Calculated properties

Within r2SCAN+rVV10, α′-tetraphosphorus triselenide (Pnma, No. 62) is found to have a calculated energy band gap of 2.04 eV.
monocalcium aluminate (P2<sub>1</sub>/m, No. 11) was studied in hybrid DFT (HSE06), where its calculated energy band gap equals 6.89 eV.
Within hybrid DFT (HSE06), Cs<sub>2</sub>SnTe<sub>3</sub> (cesium tin telluride) (Cmce, No. 64) is found to have a calculated energy band gap of 1.69 eV.
When Li3TaO4 (alloy, Fm-3m) is measured, the band gap is 4.65 eV. Within hybrid DFT (HSE06), lithium orthotantalate (P2/c, No. 13) is found to have a calculated energy band gap of 6.23 eV.